crystal	symmetry	system	functional	remark	result	measured
VO	I4/mmm	+1.8% shear strain between [110] and [001]	LDA	-	net magnetic moment 0.0 μB per atom	-
orthorhombic CMnO2Sr	Pmmm	-	GGA-PBE	-	net magnetic moment 0.0 μB per atom	-
orthorhombic AgCuIn	Imma	-	MACE-MPA-0 (machine-learned potential)	without LO-TO splitting	highest zone-center phonon frequency 229 cm⁻¹	-
trigonal BaGa2H2	P-3m1	-	WC	doubtful: it includes the strain energy of another functional's geometry	formation energy -0.5 eV per atom	-
monoclinic Co6Fe5Ti	P2/m	-	LDA	-	largest spin moment on one atom 2.580 μB	-
monoclinic ClMn2P	Cm	-	HSE	-	largest spin moment on one atom 4.173 μB	-
trigonal FNa2O8P	P3	-	GGA-PBEsol	-	volume 18 Å³ per atom	-
tetragonal KLiTe	P4/nmm	-	GGA-PBEsol	-	lattice constant a 4.778 Å; lattice constant c 7.653 Å; density 3.301 g/cm³; mean distance to the nearest neighbour 3.058 Å; shortest distance from Li to its first shell of neighbours 2.834 Å; longest distance from Li to its first shell of neighbours 2.834 Å	a = 4.839 Å (Guinier X-ray powder diffraction)
rhombohedral Ca2Se2Te3Zn3	R3m	-	HSE	-	calculated smallest direct gap 1.369 eV	-
GaTaS2Se2	P2/m	-	PBE+D3(BJ)	-	density of states within about 0.2 eV of the Fermi level 0.196 states/eV per atom	-
wurtzite gallium nitride	P63mc	-	GGA-PBE	-	mean electronic relative permittivity 5.779; long-wavelength refractive index (mean over directions) 2.404	electronic permittivity = 5.35 (hexagonal, 298 K), refractive index = 2.4 (wurtzite, at 555 nm, 300 K)
Hf4NbTa5Si6	P3	-	PET-OMAD-S (machine-learned potential)	-	shear modulus (Hill average) 77.22 GPa; Young's modulus (Hill average) 201.2 GPa; elastic constant C11 301.6 GPa; elastic constant C12 141.1 GPa; elastic constant C13 79.58 GPa; elastic constant C33 325.9 GPa	-